{"formula": "In3Ga2P3As2", "sg": "Imm2", "case": "+1% biaxial strain in the (001) plane", "xc": "r2SCAN meta-GGA", "atomic volume [A^3/atom]": 24.7}
{"formula": "hexagonal-diamond germanium", "case": "uniaxial [1-100] strain of +2%", "xc": "MACE-MPA-0 (machine-learned potential)", "atomic volume [A^3/atom]": 23.8, "lab value": "unstrained Ge (Fd-3m): volume 22.63 Å³/atom (diffraction)"}
{"formula": "hexagonal InPd", "sg": "No. 191", "xc": "HSE06 hybrid DFT", "atomic volume [A^3/atom]": 20.3}
{"formula": "trigonal AsLu3S2", "sg": "No. 164", "xc": "BEEF-vdW", "atomic volume [A^3/atom]": 21.0}
{"formula": "tetragonal Cd3MgTe4", "sg": "No. 121", "xc": "PET-MAD-S 1.6 (machine-learned potential)", "atomic volume [A^3/atom]": 34.8}
{"formula": "cubic zinc peroxide", "sg": "No. 205", "case": "biaxial ε∥ = +1%, (110) plane", "xc": "DFT (PBEsol)", "atomic volume [A^3/atom]": 9.7}
{"formula": "orthorhombic SnTi2", "sg": "No. 65", "xc": "SG4", "atomic volume [A^3/atom]": 17.8, "lab value": "SnTi2 (P63/mmc): volume 17.81 Å³/atom (diffraction)"}
{"formula": "tetragonal HfNi2Si2", "sg": "No. 139", "case": "uniaxial [001] strain of -1%", "xc": "revTPSS", "atomic volume [A^3/atom]": 13.2}
{"formula": "rhombohedral AlIn4N5", "sg": "No. 160", "xc": "r²SCAN+rVV10+SOC", "atomic volume [A^3/atom]": 14.4}
{"formula": "rhombohedral CdGaSbSe", "sg": "No. 160", "xc": "HSE06 hybrid DFT", "atomic volume [A^3/atom]": 29.0}
{"formula": "cubic Cu3Ga", "sg": "No. 221", "xc": "r2SCAN meta-GGA", "atomic volume [A^3/atom]": 12.1}
{"formula": "triclinic AlC2CsO4S2", "sg": "No. 2", "xc": "DFT (PBEsol)", "atomic volume [A^3/atom]": 17.2}
{"formula": "HfZrTi8Mn2", "sg": "P-1", "xc": "r2SCAN meta-GGA", "atomic volume [A^3/atom]": 16.7}
{"formula": "tetragonal AgB2LiO4", "sg": "No. 82", "xc": "HSE06 hybrid DFT", "atomic volume [A^3/atom]": 8.5}
{"formula": "orthorhombic GaN5Sc4", "sg": "No. 44", "xc": "mBEEF", "atomic volume [A^3/atom]": 14.0}
{"formula": "2H-WTe2", "sg": "P63/mmc", "case": "-1% uniaxial strain along [0001]", "xc": "rev-vdW-DF2", "atomic volume [A^3/atom]": 25.3}
{"formula": "orthorhombic AgCs2Se4Ta", "sg": "No. 70", "xc": "PET-MAD-S 1.6 (machine-learned potential)", "atomic volume [A^3/atom]": 35.7}
{"formula": "BaAg2VS4", "sg": "I222", "xc": "MACE-MPA-0 (machine-learned potential)", "atomic volume [A^3/atom]": 24.5}
{"formula": "vacancy-ordered double perovskite cesium hexachlorotellurate", "sg": "No. 225", "xc": "PET-MAD-S 1.6 (machine-learned potential)", "atomic volume [A^3/atom]": 32.6, "lab value": "volume 31.69 Å³/atom (diffraction)"}
{"formula": "cubic BaF6Fr2Sr", "sg": "No. 225", "case": "biaxial ε∥ = +1%, (111) plane", "xc": "PET-MAD-S 1.6 (machine-learned potential)", "atomic volume [A^3/atom]": 24.4}
{"formula": "hexagonal potassium metagallate", "sg": "No. 194", "xc": "r2SCAN meta-GGA", "atomic volume [A^3/atom]": 12.0, "lab value": "KGaO2 (Pbca): volume 15.07 Å³/atom (diffraction)"}
{"formula": "tetragonal Co2Sn2Sr", "sg": "No. 139", "xc": "HSE06 hybrid DFT", "atomic volume [A^3/atom]": 20.7}
{"formula": "hexagonal AsCHf2", "sg": "No. 194", "xc": "rev-vdW-DF2", "atomic volume [A^3/atom]": 15.7}
{"formula": "Pt5Sn", "sg": "P-62m", "xc": "r²SCAN+D3(BJ)", "atomic volume [A^3/atom]": 15.8}